DFT-r2SCAN predicts that beta-ZrSi (Cmcm, no. 63) ([010] axis strained uniaxially by +2.4%) has a calculated band gap Eg of 0.00 eV. Experimentally, unstrained ZrSi (B27, Pnma) has a band gap of 0 eV (metallic, no gap).
DFT-r2SCAN predicts that monoclinic Al2 Bi1 Sb1 Te4 (P2/m, no. 10) (at the lattice parameters of Al2BiAsTe4) has a mean nearest-neighbour (NN) spacing of 2.915 angstrom and a Sb-site bond length averaged over the 6 nearest neighbours of 3.173 angstrom.
SevenNet-0 (machine-learned potential) gives tetragonal Cu4 Sc3 Y1 (P4/mmm, no. 123) a c44 of 23.80 GPa, a Voigt-Reuss-Hill Poisson ratio ν_VRH of 0.385, a polycrystalline longitudinal sound velocity of 4.557 km s⁻¹, a vt (polycrystal) of 1.972 km s⁻¹ and a θD from elastic constants of 252.9 K.
DFT (LDA) gives monoclinic ordered Si0.25Ge0.75S (Cm, no. 8) a formation energy per atom of -0.35 eV/atom.
DFT-PBEsol predicts that tetragonal Au2 Sc1 Si2 (I4/mmm, no. 139) has a mean density of states in a window of roughly ±0.2 eV centred on EF of 0.271 states/eV per atom.
DFT-r2SCAN gives Pt2Mo-type MoNi2 (Immm) a mean density of states in a window of roughly ±0.2 eV centred on EF of 0.683 states/eV per atom, an average Fermi velocity of 3.989 10⁵ m/s, a Drude plasma energy ħω_p averaged over directions of 5.426 eV and a ρ0λ averaged over transport directions of 8.248 10⁻¹⁶ Ω m².
DFT-HSE06 gives trigonal Ga5 In1 P1 Sb5 (P3m1, no. 156) a volume of 28.4 Å^3/atom.
DFT-PBEsol predicts that Pt7Al (Fm-3m) has a volume of 14.8 Å^3/atom.
DFT-PBEsol gives tetragonal Ag2 Cu1 S4 Sn1 (I-4, no. 82) a calculated band gap Eg of 0.00 eV.
DFT-PBEsol predicts that SnZr3 (I4/mmm) has a volume of 21.8 Å^3/atom. Measurements on SnZr3 (Pm-3n) find a volume of 22.31 Å³/atom (diffraction).
PET-OMat-S (machine-learned potential) predicts that CoVO3 (Cmcm) has a Hill shear modulus of 22.48 GPa, an isotropic Young's modulus in the Voigt–Reuss–Hill (VRH) scheme of 63.19 GPa, a Voigt-Reuss-Hill Poisson ratio ν_VRH of 0.406, a polycrystalline longitudinal sound velocity of 6.270 km s⁻¹, a vt (polycrystal) of 2.497 km s⁻¹ and a θD from elastic constants of 345.0 K.
rev-vdW-DF2 predicts that K2AgIrH6 (P-3m1) (remark: without LO-TO splitting) has a highest Γ-point phonon frequency of 1939 1/cm.